DFT results

DFT-HSE06 predicts that Ru substituting for Fe in MnFe2Ga3 in Cmmm (1 in 12) has a ΔE_sub of -0.4 eV. DFT-HSE06 predicts that a CdZn₃O₄(100) slab in I-42m (7.0 Å thick film) has a calculated E_gap of 1.5 eV. Experimentally, CdZn3O4 (alloy, P63mc) has a band gap of 2.46 eV (film, near-band-edge luminescence). DFT-r2SCAN gives a neutral Fe vacancy in Sr3FeN3 in P63/m (28-atom cell) (remark: doubtful) a DOS within ~0.4 eV of EF of 0.231 states/eV per atom, a net spin magnetization integrated over the cell of 0.002 μ_B and a spin polarization ratio near the Fermi energy of 2.37 %. DFT (LDA) gives a Ca₄Ga₂Al(10-11) slab in R-3m (4.4 Å thick film) a DOS within ~0.2 eV of EF of 1.239 states/eV per atom. r2SCAN+SOC predicts that a Ba₃Sr₃Ca(0001) slab in P6₃/m (13.7 Å thick film) has a WF of 2.6 eV. mTASK gives a LiC₂HO₂(110) slab in P-1 (8.9 Å thick film) an ionization potential of 6.7 eV. SevenNet-0 (machine-learned potential) predicts that RuAgF₆ in P-31c has an enthalpy of formation of -1.6 eV per atom. DFT-HSE06 gives Mg on the Pt site (Mg_Pt) (next to 3 Pt and 3 Te) in Pt₂Te₃ in C2/m (1 in every 12 substituted) (remark: doubtful: it includes the strain energy of another functional's geometry) a ΔE_sub of 0.7 eV. r2SCAN+D3(BJ)-ATM+SOC predicts that a neutral Mo monovacancy (V_Mo) in Ti₂MoRu in P4/mmm (32-atom supercell) has a DOS within ~0.4 eV of EF of 0.888 states/eV per atom. rVV10 gives I substituting for Se in Bi3SbSeTe5 in R3m (1 in 4) a ΔE_sub of 0.0 eV. r2SCAN+D3(BJ) gives Mg2CdZn2Se5 in Imm2 a harmonic average of the effective mass of holes over crystal directions of 0.578 m₀. DFT-PBEsol predicts that Cd substituting for In in InGa3 in P4mm (1 in 8) has a lattice parameter a of 4.104 Å, a c-axis lattice parameter of 4.681 Å, a ⟨dNN⟩ (dopant site, 12-fold coordination) of 2.999 Å and a volume change per atom of -0.617 %. DFT-PBEsol predicts that a neutral In monovacancy (V_In) (next to 5 In) in BaZnIn₆ in P4/mmm (32-atom supercell) has a DOS within ~0.4 eV of EF of 0.319 states/eV per atom. HISS gives the (001) face of namansilite (NaMnSi₂O₆) (10.4 Å thick film) a CBM depth below vacuum of 7.3 eV. WC predicts that a VO(100) slab in P4/nmm (4.2 Å thick film) has a WF of 3.4 eV. DFT-HSE06 gives Mo₃WCr₉ in R3m an enthalpy of formation of 0.9 eV per atom. r2SCAN+SOC gives HfZr5NbN7 in R3m a DOS within ~0.4 eV of EF of 0.328 states/eV per atom. DFT-HSE06 predicts that N on the O site (N_O) (site 2 of 3) in Sr₂MnGe₂O₇ in P-42₁m (1 in every 28 substituted) has a net spin magnetization integrated over the cell of 19 μ_B and a largest single-site spin moment (m_max) of 4.241 μ_B. DFT-HSE06 gives a Tb₂BiO₂(100) slab in I4/mmm (5.8 Å thick film) a calculated E_gap of 0.0 eV. DFT-r2SCAN predicts that Pt on the Cu site (Pt_Cu) in AgCuIn₄ in Fmmm (1 in every 4 substituted) (remark: doubtful: the average over energy may be far from the value at the Fermi level itself, and can even change the other way) has a DOS within ~0.4 eV of EF of 0.353 states/eV per atom. r2SCAN+rVV10 predicts that NbMnPd₂ in P4/mmm has a DOS within ~0.4 eV of EF of 0.449 states/eV per atom, a spin polarization ratio near the Fermi energy of -79.57 % and a largest single-site spin moment (m_max) of 3.462 μ_B. HSE12s gives an YAsSe(010) slab in Pnma (7.7 Å thick film) (remark: doubtful: it includes the strain energy of another functional's geometry) a surface energy of 0.9 J/m^2. N12 gives CuSn₄ in P4/nbm (remark: doubtful: it includes the strain energy of another functional's geometry) an enthalpy of formation of -0.1 eV per atom. DFT-HSE06 predicts that AgAu3O6 in P1 has a calculated E_gap of 2.0 eV. DFT-HSE06 predicts that Te on the I site (Te_I) (next to 4 K and 2 Na) in K₃Na₂I₅ in Immm (1 in every 15 substituted) has a ΔE_sub of 2.4 eV. DFT-r2SCAN predicts that MnIr7 in I4/mmm has a DOS within ~0.4 eV of EF of 0.891 states/eV per atom and a largest single-site spin moment (m_max) of 3.715 μ_B. SOGGA gives Ta on the Ca site (Ta_Ca) in CaWO₄ in C2/c (1 in every 4 substituted) (remark: doubtful) a net spin magnetization integrated over the cell of 0.001 μ_B and a largest single-site spin moment (m_max) of 0.000 μ_B. DFT-HSE06 predicts that a HfTaC₂(110) slab in P4/nmm (4.5 Å thick film) has a WF of 3.0 eV. BLYP predicts that La₃IrO₇ in Cmcm (remark: doubtful: it includes the strain energy of another functional's geometry) has an enthalpy of formation of -2.9 eV per atom. DFT-r2SCAN gives Ca₂Zn₃ in Immm a DOS within ~0.2 eV of EF of 0.542 states/eV per atom. DFT-HSE06 predicts that CuRhAl₃ in P3m1 has a calculated E_gap of 0.0 eV. WC gives an YHfIr₂(110) slab in P4/mmm (9.1 Å thick film) a WF of 3.9 eV.